Simulation summary

[vdW-DF2] iridium(IV) sulfide [Pnma]: lattice constant a = 20.809 Å, lattice constant b = 3.694 Å, lattice constant c = 5.871 Å [lab value: a = 19.791, b = 3.567, c = 5.624 Å (diffraction, on the paper's own axes)]
[revTPSS] HoIr [Pm-3m]: lattice constant a = 3.367 Å [lab value: a = 3.383 Å (CsCl type)]
[HSE06+D3] chalcopyrite copper aluminum telluride: lattice constant a = 5.973 Å, lattice constant c = 11.790 Å [lab value: a = 5.976, c = 11.8 Å (chalcopyrite, 298 K)]
[B3LYP] NaCl-type ytterbium(II) selenide: lattice constant a = 6.046 Å [lab value: a = 5.93 Å]
[DFT-PBE] gadolinium(III) oxide [Ia-3]: lattice constant a = 10.853 Å [lab value: a = 10.813 Å]
[vdW-DF-cx] CsCl-type GdRh: lattice constant a = 3.412 Å [lab value: a = 3.442 Å (CsCl type)]
[BEEF-vdW] aluminum triiodide [P21/c]: lattice constant a = 10.103 Å, lattice constant b = 6.554 Å, lattice constant c = 12.698 Å, cell angle β = 108.30 degrees
[vdW-DF-cx] rubidium tetrachloroaurate(III) [C2/c]: lattice constant a = 12.286 Å, lattice constant b = 5.841 Å, lattice constant c = 9.900 Å, cell angle β = 101.53 degrees [lab value: b = 5.902 Å (crystal structure determination, on the paper's own axes)]
[DFT-HSE06] lithium trivanadate [P21/m]: lattice constant a = 6.781 Å, lattice constant b = 3.543 Å, lattice constant c = 11.758 Å, cell angle β = 105.08 degrees
[BEEF-vdW] CaSnSiO5 [C2/c]: lattice constant a = 6.806 Å, lattice constant b = 9.004 Å, lattice constant c = 7.265 Å, cell angle β = 113.65 degrees [lab value: a = 6.668 Å (X-ray diffraction, on the paper's own axes)]
[revPBE+D3] α-Ta5Si3 [I4/mcm]: lattice constant a = 6.467 Å, lattice constant c = 11.749 Å [lab value: a = 9.82 Å (T1, tetragonal)]
[HSE06+D3] rutile-type cobalt difluoride (remark: D3 may have made this false): lattice constant a = 4.680 Å, lattice constant c = 3.178 Å [lab value: a = 4.7, c = 3.19 Å (rutile)]